First-principles data

We ran r²SCAN on the 197Au Mössbauer spectrum of AuCuRh2Mg4 in R-3m, No. 166 and found that its quadrupole splitting (QS) at the Au site is -0.04 mm/s. When substitutional barium on the hafnium site adjacent to substitutional carbon on the oxygen site in m-HfO2 is calculated with r²SCAN, the E_rel (lowest found at r = 4.6 Å, q = -4, zero at the nearest pair) is -0.86 eV and the E_rel (lowest found at r = 4.92 Å, q = -4, zero at the nearest pair) is -1.19 eV. When PtW4Ta5 in P4/mmm, No. 123 is calculated with r²SCAN, the zz component of the Pt electric-field-gradient tensor in its principal axis system is -17.2 ×10²¹ V/m² and the quadrupole asymmetry parameter for platinum is 0.00. We ran r²SCAN on AuRh3Sc4 in P4/mmm, No. 123 and found that its zz component of the Au electric-field-gradient tensor in its principal axis system is 1.11 ×10²¹ V/m², its quadrupole asymmetry parameter for gold is 0.00, its unsigned quadrupole coupling constant (QCC) of Au is 14.6 MHz and its highest Au NQR frequency is 7.32 MHz. We ran r²SCAN on the 193Ir Mössbauer spectrum of SnTiIr2 in I4/mmm, No. 139 and found that its quadrupole splitting (QS) at the Ir site is -0.08 mm/s, its zz component of the Ir electric-field-gradient tensor in its principal axis system is -0.50 ×10²¹ V/m² and its quadrupole asymmetry parameter for iridium is 0.00. When substitutional tantalum on the molybdenum site in MoCu2O4 in Fddd, No. 70 is calculated with r2SCAN with HSE06 band edges, the (-/0) level relative to the valence band maximum is 0.10 eV. We ran r²SCAN on Co6Nb3Ta4 in R-3m, No. 166 and found that its d ln M/d ln V is 9.59 and its incompressibility K is 188 GPa. We ran HSE06+SOC on holes in Ga2GeO5 in Pnnm, No. 58 (remark: The holes are so heavy that they may hop rather than move in bands, which the calculation assumes) and found that its maximum power factor divided by relaxation time at 900 K is 15 ×10¹⁰ W/(m K² s). When Al2Pt2NiFeTi2 in P-4m2, No. 115 is calculated with r2SCAN+SOC, the local orbital moment on Fe for spin quantisation along the c axis is 0.018 Bohr magnetons and the orbital magnetic moment of iron with spins along the a axis is 0.019 Bohr magnetons. We ran r²SCAN on GaAuLa4 in P2_1/m, No. 11 and found that its zz component of the Au electric-field-gradient tensor in its principal axis system is 28.5 ×10²¹ V/m², its quadrupole asymmetry parameter for gold is 0.18, its unsigned quadrupole coupling constant (QCC) of Au is 377 MHz and its highest Au NQR frequency is 190 MHz. We ran r2SCAN with HSE06 band edges on the oxygen self-interstitial in tetragonal scheelite VBiO4 in I4_1/a, No. 88 (in the growth that favours it most) and found that its defect formation energy of the +2 charge state for E_F at the valence band edge is 1.01 eV and its defect formation energy of the -1 charge state for E_F at the valence band edge is 4.70 eV. When Eu2CsF7 in C2/m, No. 12 is calculated with HSE06, the calculated bandgap is 5.11 eV. We ran r²SCAN on Sm2O2Se in P-3m1 and found that its E_hull is 0.0 meV per atom. When RuMnZr2 in Fm-3m, No. 225 is calculated with r²SCAN, the Curie temperature (Tc) is 912 K, the magnetic transition temperature (MFA) is 1030 K, the paramagnetic Curie temperature θ_p is 1030 K, the magnon band width is 376 meV, the spin-wave stiffness coefficient is 1570 meV Å² and the micromagnetic exchange constant is 20 pJ/m. When the 197Au Mössbauer spectrum of Au2CeNaP2 in P-3m1, No. 164 is calculated with r²SCAN, the quadrupole splitting (QS) at the Au site is 5.41 mm/s, the zz component of the Au electric-field-gradient tensor in its principal axis system is 51.0 ×10²¹ V/m² and the quadrupole asymmetry parameter for gold is 0.00. When electrons in cubic perovskite CaCsBr3 is calculated with HSE06+SOC, the absolute Seebeck coefficient S(T = 300 K) at doping level N = 1e+18 cm⁻³ is -354 μV K⁻¹, the absolute Seebeck coefficient S(T = 300 K) at doping level N = 1e+19 cm⁻³ is -168 μV K⁻¹ and the absolute Seebeck coefficient S(T = 300 K) at doping level N = 1e+20 cm⁻³ is -50 μV K⁻¹. When orthorhombic SiP in Cmc2_1, No. 36 is calculated with r2SCAN+SOC, the undoped electrical conductivity over relaxation time at 600 K is 1e-05 ×10¹⁸ per Ω m s. When the 197Au Mössbauer spectrum of AuPtNi2Sc4 in R-3m, No. 166 is calculated with r²SCAN, the quadrupole splitting (QS) at the Au site is -0.16 mm/s, the zz component of the Au electric-field-gradient tensor in its principal axis system is -1.46 ×10²¹ V/m² and the quadrupole asymmetry parameter for gold is 0.00. When Y5Pt3 in P63/mcm is calculated with r²SCAN, the zz component of the Pt electric-field-gradient tensor in its principal axis system is 9.34 ×10²¹ V/m² and the quadrupole asymmetry parameter for platinum is 0.24. When KH4C2PO6 in P2_1, No. 4 is calculated with r²SCAN, the root-mean-square displacement of carbon atoms along a at 298 K is 0.141 Å, the root-mean-square displacement of carbon atoms along b at 298 K is 0.140 Å, the rms displacement of C along c at 298 K is 0.123 Å, the root-mean-square displacement of phosphorus atoms along a at 298 K is 0.129 Å, the root-mean-square displacement of phosphorus atoms along b at 298 K is 0.101 Å and the rms displacement of P along c at 298 K is 0.122 Å. We ran r2SCAN+SOC on BiAsSe3 in P21/m (remark: The undoped crystal's own electrons and holes change the coefficient by 10 μV/K or more up to 10¹⁹ per cm³ at 600 K and up to 10²⁰ at 900 K, and the second set's often at heavier doping and lower temperature too. Those values hang on the gap, and on giving electrons and holes the same relaxation time. r2SCAN usually makes a gap too narrow. HSE06 gives these bands a gap of 0.67 eV) and found that its Seebeck coefficient along the most conductive principal axis at 900 K without doping is -2 μV K⁻¹. When a neutral Y vacancy in YMg4Cu in Cmmm (site 4g at 0.3 0 0, Y-rich) is calculated with r²SCAN, the unrelaxed E_form is 3.11 eV. When ZrCuRbS3 in Cmcm, No. 63 (on the r2SCAN structure) is calculated with G0W0 from r2SCAN, plus r2SCAN's shift by spin-orbit coupling, the calculated bandgap is 1.72 eV. In the lab, ZrCuRbS3 (Cmcm) shows a band gap of 1.44 eV (diffuse reflectance). When CuRuZr3 in Cmcm, No. 63 is calculated with r²SCAN, the number of interstitial electrons per formula unit is 0.17. When electrons in Bi2Te2O5(TeO3)2 in P21/c is calculated with r2SCAN+SOC (remark: The electrons are so heavy that they may hop rather than move in bands, which the calculation assumes), the absolute Seebeck coefficient S(T = 900 K) at doping level N = 1e+18 cm⁻³ is -771 μV K⁻¹, the absolute Seebeck coefficient S(T = 900 K) at doping level N = 1e+19 cm⁻³ is -573 μV K⁻¹, the absolute Seebeck coefficient S(T = 900 K) at doping level N = 1e+20 cm⁻³ is -374 μV K⁻¹ and the absolute Seebeck coefficient S(T = 900 K) at doping level N = 1e+21 cm⁻³ is -174 μV K⁻¹. We ran r2SCAN+rVV10 on HgAs2 in C2/m, No. 12 and found that its zz component of the Hg electric-field-gradient tensor in its principal axis system is -61.4 ×10²¹ V/m², its quadrupole asymmetry parameter for mercury is 0.14, its unsigned quadrupole coupling constant (QCC) of Hg is 575 MHz and its highest Hg NQR frequency is 288 MHz. When Cr5V3 in Cmmm, No. 65 is calculated with r²SCAN, the single-crystal elastic constant C44 is 79.0 GPa and the single-crystal elastic constant C55 is 53.6 GPa. We ran r²SCAN on HgCu4F12 in Immm, No. 71 and found that its unsigned quadrupole coupling constant (QCC) of Hg is 141 MHz and its highest Hg NQR frequency is 71.0 MHz. When BaAg3Au2 in P6/mmm is calculated with r²SCAN, the zz component of the Au electric-field-gradient tensor in its principal axis system is -23.9 ×10²¹ V/m², the quadrupole asymmetry parameter for gold is 0.00, the unsigned quadrupole coupling constant (QCC) of Au is 316 MHz and the highest Au NQR frequency is 158 MHz. When BiPb2SbO8 in Cmmm, No. 65 is calculated with r2SCAN shifted to the HSE06 gap, the direct-transition absorption coefficient α(589 nm) is 30 per μm. When ZnFe2Sc3 in P4/mmm, No. 123 is calculated with r2SCAN+SOC, the magnetocrystalline anisotropy constant is 0.26 MJ/m³, the magnetic anisotropy ΔE is 0.086 meV per magnetic atom, the anisotropy field B_a is 2.0 T, the κ (magnetic hardness) is 1.76 and the theoretical maximum energy product is 21 kJ/m³. When Al2Rh3Mn in P4/mmm, No. 123 is calculated with r2SCAN+SOC, the magnetocrystalline anisotropy constant is -0.28 MJ/m³ and the magnetic anisotropy ΔE is -0.14 meV per magnetic atom.